First-principles data

formula & space group & case & method & remark & result & measured \\
\hline
VF$_{2}$Cl & P4/mmm & (110)-plane biaxial strain: +0.5% & PBE & - & electronic density of states near the Fermi level (within about 0.2 eV) 0.860 states/eV per atom; Fermi-surface average of v$_{F}$ 1.645 10⁵ m/s; spin polarization near the Fermi level 100 %; max. atomic spin moment m$_{s}$ 1.807 Bohr magnetons; strain energy per atom 0.855 meV/atom; average in-plane stress (tensile positive) 0.673 GPa & - \\
Pd$_{4}$GeSi & P$\bar{6}$m2 & - & PBEsol & - & electronic density of states near the Fermi level (within about 0.2 eV) 0.472 states/eV per atom & - \\
hcp Co & - & - & PW91 & - & electronic density of states near the Fermi level (within about 0.2 eV) 0.904 states/eV per atom; spin polarization near the Fermi level -64.65 %; max. atomic spin moment m$_{s}$ 1.561 Bohr magnetons & ordered moment = 1.71 μB (powder, for Co) \\
Cr$_{3}$V$_{3}$C$_{4}$ & P$\bar{3}$m1 & at a pressure of 5 GPa & PBE & - & electronic density of states near the Fermi level (within about 0.2 eV) 0.734 states/eV per atom & - \\
Ni$_{3}$Al$_{4}$ & C2/m & under +2.25% shear between [001] and [010] & PBEsol & - & electronic density of states near the Fermi level (within about 0.2 eV) 0.493 states/eV per atom; strain energy per atom 1.035 meV/atom; shear stress 1.042 GPa & - \\
antifluorite Mg$_{2}$Pb & - & - & PW91 & - & electronic density of states near the Fermi level (within about 0.2 eV) 0.089 states/eV per atom & - \\
SnAg$_{2}$Cu & Fm$\bar{3}$m & at a pressure of 12 GPa & PBEsol & - & electronic density of states near the Fermi level (within about 0.2 eV) 0.215 states/eV per atom & - \\
NbWS$_{2}$Se$_{2}$ & - & ultrathin sheet, uniaxial ε = -1% along the shortest lattice translation & PBE & - & electronic density of states near the Fermi level (within about 0.2 eV) 0.512 states/eV per atom & - \\
TaNb$_{2}$CN$_{2}$ & P3m1 & (0001)-plane biaxial strain: +1% & PBEsol & - & electronic density of states near the Fermi level (within about 0.2 eV) 0.407 states/eV per atom; strain energy per atom 4.772 meV/atom; average in-plane stress (tensile positive) 7.162 GPa & - \\
Zr$_{2}$Hf$_{3}$N$_{5}$ & I4/mmm & - & AM05 & - & electronic density of states near the Fermi level (within about 0.2 eV) 0.306 states/eV per atom & - \\
TaNbP$_{2}$ & P$\bar{6}$m2 & - & r²SCAN & - & electronic density of states near the Fermi level (within about 0.2 eV) 0.585 states/eV per atom; Fermi-surface average of v$_{F}$ 3.560 10⁵ m/s & - \\
Mg$_{3}$Sb$_{2}$As$_{2}$P$_{2}$ & Cmm2 & - & vdW-DF-cx & - & electronic density of states near the Fermi level (within about 0.2 eV) 0.233 states/eV per atom & - \\
Hf$_{4}$CN$_{3}$ & Pm$\bar{3}$m & - & TPSS & - & electronic density of states near the Fermi level (within about 0.2 eV) 0.257 states/eV per atom & - \\
Ni3In2PBr & R3m & - & LDA & - & electronic density of states near the Fermi level (within about 0.2 eV) 0.447 states/eV per atom & - \\
TiNiSi & P-62m & - & LDA & - & electronic density of states near the Fermi level (within about 0.2 eV) 0.638 states/eV per atom & - \\
BaSrW$_{2}$O$_{6}$ & Fm$\bar{3}$m & - & LDA & - & electronic density of states near the Fermi level (within about 0.2 eV) 0.314 states/eV per atom & - \\
layered perovskite Sr$_{2}$RuO$_{4}$ & - & (001)-plane biaxial strain: -1.6% & PBE & - & electronic density of states near the Fermi level (within about 0.2 eV) 0.441 states/eV per atom; spin polarization near the Fermi level 9.32 %; max. atomic spin moment m$_{s}$ 0.120 Bohr magnetons; strain energy per atom 7.308 meV/atom; average in-plane stress (tensile positive) -5.573 GPa & - \\
GeInSbS$_{4}$ & I$\bar{4}$m2 & - & LDA & - & electronic density of states near the Fermi level (within about 0.2 eV) 0.111 states/eV per atom & - \\
AuPd$_{4}$In$_{3}$ & P$\bar{6}$m2 & - & PBEsol & doubtful & electronic density of states near the Fermi level (within about 0.2 eV) 0.629 states/eV per atom & - \\
Pb$_{3}$Si$_{2}$C & I$\bar{4}$m2 & - & r²SCAN & - & electronic density of states near the Fermi level (within about 0.2 eV) 0.191 states/eV per atom & - \\
MoAl$_{2}$ & I4/mmm & - & TPSS & - & electronic density of states near the Fermi level (within about 0.2 eV) 0.915 states/eV per atom; Fermi-surface average of v$_{F}$ 3.073 10⁵ m/s & - \\
CaIn & Pm$\bar{3}$m & -1% uniaxial strain parallel to [111] & PW91 & - & electronic density of states near the Fermi level (within about 0.2 eV) 0.488 states/eV per atom; Fermi-surface average of v$_{F}$ 8.921 10⁵ m/s; strain energy per atom 0.702 meV/atom; uniaxial tensile stress (negative in compression) -0.788 GPa & - \\
Sn$_{2}$GeC & P$\bar{4}$m2 & at a pressure of 6 GPa & LDA & - & electronic density of states near the Fermi level (within about 0.2 eV) 0.112 states/eV per atom & - \\
In$_{2}$SbBi & P4mm & - & LDA & - & electronic density of states near the Fermi level (within about 0.2 eV) 0.223 states/eV per atom; Fermi-surface average of v$_{F}$ 6.597 10⁵ m/s & - \\
Na2Au2PbGe & Cm & +4.5% biaxial strain in the (001) plane, other dimensions held & PBE+D3(BJ) & - & electronic density of states near the Fermi level (within about 0.2 eV) 0.288 states/eV per atom & - \\
CuPt-ordered Ga$_{2}$AsSb & - & - & LDA & doubtful & electronic density of states near the Fermi level (within about 0.2 eV) 0.021 states/eV per atom & - \\
MoSi2-type Ti2Pd & I4/mmm & - & PBE & - & electronic density of states near the Fermi level (within about 0.2 eV) 0.657 states/eV per atom; Fermi-surface average of v$_{F}$ 3.960 10⁵ m/s; directionally averaged bare plasma frequency 4.385 eV; ω$_{p}$ (basal plane) 4.598 eV; Drude plasma energy ħω_p along the c axis 3.926 eV; directionally averaged resistivity–mean free path product 11.39 10⁻¹⁶ Ω m² & - \\
CoAg$_{3}$ & Cmmm & - & r²SCAN & - & electronic density of states near the Fermi level (within about 0.2 eV) 0.502 states/eV per atom; Fermi-surface average of v$_{F}$ 6.719 10⁵ m/s; spin polarization near the Fermi level -45.72 %; max. atomic spin moment m$_{s}$ 1.971 Bohr magnetons & - \\
Ag$_{3}$Cd & P6$_{3}$/mmc & -0.75% uniaxial strain parallel to [0001] & PBEsol & - & electronic density of states near the Fermi level (within about 0.2 eV) 0.223 states/eV per atom; strain energy per atom 0.552 meV/atom; uniaxial tensile stress (negative in compression) -0.990 GPa & - \\
SnSi3 & R3m & on the lattice of GeSi3 & PBE+SOC & - & electronic density of states near the Fermi level (within about 0.2 eV) 0.078 states/eV per atom & - \\
Sr2TaSnO6 & Fm-3m & - & LDA & - & electronic density of states near the Fermi level (within about 0.2 eV) 0.198 states/eV per atom & - \\
Nb$_{2}$CrSi$_{6}$ & C222 & - & r²SCAN & - & electronic density of states near the Fermi level (within about 0.2 eV) 0.371 states/eV per atom & - \\